Simulation summary

| formula | symmetry | system | functional | remark | result | measured |
|---|---|---|---|---|---|---|
| In2TiF6 | C2/m | - | r2SCAN meta-GGA | doubtful: it relaxed to a cell whose proportions differ from the given one's by over 8% | electron band mass 2.04 m₀ | - |
| CuAu-type InCuS2 | - | -0.5% biaxial strain in the (001) plane | HISS | - | calculated lowest direct bandgap 1.836 eV; elastic strain energy 0.296 meV per atom; average in-plane normal stress (+ tensile, − compressive) -0.447 GPa | unstrained InCuS2 (chalcopyrite, I-42d): band gap = 1.53 eV (300 K) |
| orthorhombic CuPdBa2 | Amm2 | - | MACE-MPA-0 (machine-learned potential) | - | formation energy -0.3 eV/atom | - |
| orthorhombic Mo2Nb2CN2 | Imm2 | - | DFT (PBEsol) | - | density of states within about 0.2 eV of the Fermi energy 0.429 states/eV per atom | - |
| tetragonal CuWTi | P4/nmm | +3.6% biaxial strain in the (110) plane | DFT (PBEsol) | - | density of states within about 0.2 eV of the Fermi energy 0.554 states/eV per atom; direction-averaged Drude plasma frequency 4.299 eV; direction-averaged ρλ 11.72 10⁻¹⁶ Ω m²; elastic strain energy 36.48 meV per atom; average in-plane normal stress (+ tensile, − compressive) 10.53 GPa | - |
| cubic Si4C3Ge | P-43m | at 6 GPa | MS1 | - | calculated band gap 0.0 eV | - |
| monoclinic Bi2HgInAs2 | Pm | on the lattice of CdHgBi2As2 | r2SCAN meta-GGA | doubtful: this method may have relaxed the cell to another structure than the given one | lowest q = 0 optical phonon frequency ν_opt (minus sign if imaginary) 36.83 1/cm | - |
| FeB-type TiSi | Pnma | - | DFT (PBEsol) | - | electron-phonon resistivity at 300 K 20 μΩ cm | resistivity = 60 μΩ cm (300 K) |